Computed values

Na3VAs2Cl2 (space group Fmm2), under 2 GPa / GGA-PBE / V/N 23.1 A^3/atom
wurtzite AlSb / DFT-LDA / stiffness matrix element C33 116.7 GPa / stiffness matrix element C44 23.95 GPa
SrSnTi2O6 (space group P4mm) / r²SCAN / formation energy from the elements -2.94 eV/atom
cubic SrTiO3 (space group Pm-3m), +1.5% biaxial strain in the (111) plane, other dimensions held / PBE0 / calculated minimum vertical band gap 4.284 eV [lab value: unstrained SrTiO3 (cubic perovskite, Pm-3m): smallest direct gap = 3.75 eV (Γ-Γ)]
GaAl6As7 (space group I-4m2) / GGA-PBEsol (remark: doubtful) / conduction-band effective mass 0.33 m_e
ordered Sn0.25Si0.75 (space group R3m) / MACE-MPA-0 (machine-learned potential) / V/N 24.0 A^3/atom
GaAlO3 (space group R-3) / r²SCAN / V/N 9.1 A^3/atom
SiNb2N3 (space group P-3m1), biaxial ε_∥ = -2.4%, (0001) plane / GGA-PBEsol / density of electronic states g(E) within roughly 0.4 eV on either side of the Fermi level 0.303 states/eV per atom
PtPdSi2 (space group P2_1/m) / DFT-LDA / density of electronic states g(E) within roughly 0.2 eV on either side of the Fermi level 0.234 states/eV per atom
ordered GeS0.5Se0.5 (space group R-3m), under 1 GPa / GW (G0W0 from PBE) (remark: doubtful: the gap is so narrow that the bands may be crossed or inverted) / calculated minimum vertical band gap 0.041 eV [lab value: GeS0.5Se0.5 (alloy, Pnma) at ambient pressure: smallest direct gap = 1.38 eV (polarised absorption and photoreflectance)]
Hf3P2S3 (space group P-62m) / r²SCAN / density of electronic states g(E) within roughly 0.2 eV on either side of the Fermi level 0.127 states/eV per atom
CoAuGa3 (space group P3m1) / MACE-MPA-0 (machine-learned potential) / bulk modulus K 112 GPa
InGaAl2O6 (space group Cm), +1.5% shear strain between [001] and [010] / r²SCAN (remark: doubtful) / harmonic mean of the directional hole effective masses 4.073 m_e
HfGeO4 (space group Pmn2_1) / HSE06@PBE / calculated band gap E_g 3.55 eV
rutile CoF2 / PET-OMat-S (machine-learned potential) (remark: not the ground state; without LO-TO splitting) / highest Γ-point phonon frequency 474 cm-1
MgZnSe2 (space group P3m1), +2.25% uniaxial strain along [11-20], other dimensions held / RPBE+D3 / conduction-band effective mass 0.14 m_e
NiBr2 (space group R-3m), biaxial ε_∥ = +1.6%, (0001) plane / PBE+D3(BJ) (remark: without LO-TO splitting) / highest Γ-point phonon frequency 199 cm-1
TiIr2NiSi4 (space group Pm), +2.25% [100]/[010] shear strain / GGA-PBE / average nearest-neighbor distance 2.354 angstrom / shortest Ir–X distance (X in the first shell) 2.321 angstrom / longest Ir bond length in the first coordination shell 2.725 angstrom
LiMnO2 (space group P2/c), +4.5% [001]/[010] shear strain / rSCAN / maximum local spin moment 3.608 μ_B [lab value: LiMnO2 (Pmmn): ordered moment = 3.69 μB (for Mn, at 11 K, by neutron diffraction, on a powder)]
PtPdCo2Si4 (space group Pm), -3% uniaxial deformation along [010] / MACE-MPA-0 (machine-learned potential) / strain-induced change in total energy 3.305 meV/atom / axial stress under uniaxial loading (tensile positive) -2.626 GPa
stishovite (SiO2) (space group P42/mnm) / PBE+D3 / relative energy E_rel (reference: P41212 structure) 111.9 meV/atom
hcp Zn (space group P6_3/mmc), under 5 GPa / r²SCAN / calculated band gap E_g 0.00 eV [lab value: Zn (P63/mmc) at ambient pressure: band gap = 0 eV (a metal, no gap)]
CdHgZn2S4 (space group Cm), (100) biaxial strain, ε_∥ = -3%, ε_⊥ = 0 / AM05 / conduction-band effective mass 0.13 m_e
NaNbO3 (space group Pnma) / HSE06@PBE / calculated band gap E_g 4.11 eV [lab value: NaNbO3 (Pbcm): band gap = 3.4 eV (approximate typical value)]
FeGeSi (space group Ima2), spin-paired calculation / r²SCAN (remark: doubtful: it includes the strain energy of another functional's geometry) / total energy with respect to the ferromagnetically initialised solution 317.4 meV per Fe atom
WTaSe3Te (space group P3m1) / rev-vdW-DF2 / formation energy from the elements -0.49 eV/atom
GeSi2 (space group P-3m1) / PET-MAD-S 1.6 (machine-learned potential) / lowest optical-branch frequency at the BZ center (negative for an imaginary mode) 76.06 cm-1
HfSiO4 (space group Ima2), under 3 GPa / revTPSS / calculated band gap E_g 4.75 eV [lab value: HfSiO4 (amorphous) at ambient pressure: band gap = 6.0 eV]
WReO6 (space group P4/mmm), +0.75% biaxial strain in the (001) plane / GGA-PBE / unit-cell parameter a 5.414 angstrom / cell parameter along the c axis 3.794 angstrom / D_calc 6.958 g/cm³ / average nearest-neighbor distance 1.894 angstrom / shortest W–X distance (X in the first shell) 1.897 angstrom / longest W bond length in the first coordination shell 1.936 angstrom
14H-SiC (space group P3m1) / PET-MAD-S 1.6 (machine-learned potential) / V/N 10.4 A^3/atom [lab value: volume = 10.35 Å³/atom (diffraction)]
Ti2Sn2S5Se3 (space group Pm) / r²SCAN+D3(BJ) / avg. NN distance at the Ti site (6 neighbors) 2.500 angstrom
ordered Ga0.5Al0.5As (space group P3m1) / PET-OMat-S (machine-learned potential) / V/N 23.7 A^3/atom